Simulation summary

Task: estimate the r2SCAN meta-GGA result for MoRu2 [I4/mmm].
Answer: a 2.710 Å, c-axis length 11.65 Å, density ρ 11.56 g/cm3 and mean nearest-neighbour distance 2.665 Å

Task: estimate the r2SCAN meta-GGA result for monoclinic BiLu₂AsO₈ [C2, no. 5] (-1.2% biaxial strain in the (001) plane) (remark: doubtful: two programs disagree under PBEsol).
Answer: minimum first-shell distance around As 1.697 Å

Task: estimate the DFT-LDA result for orthorhombic Zn₂Cd₂S₃Se [Cmm2, no. 35].
Answer: reciprocal of the direction-averaged inverse hole effective mass 0.255 m₀, Hill-averaged shear modulus G_H 24.86 GPa, VRH Young's modulus 66.82 GPa, ν_H 0.344 and polycrystalline longitudinal elastic wave velocity v_l 4.583 km/s

Q: What does WC give for L12 CuAu₃?
A: The atomic volume is 15.8 A^3/atom.
Experiment gives CuAu3 (Pm-3m) a volume of 17.07 Å³/atom (diffraction).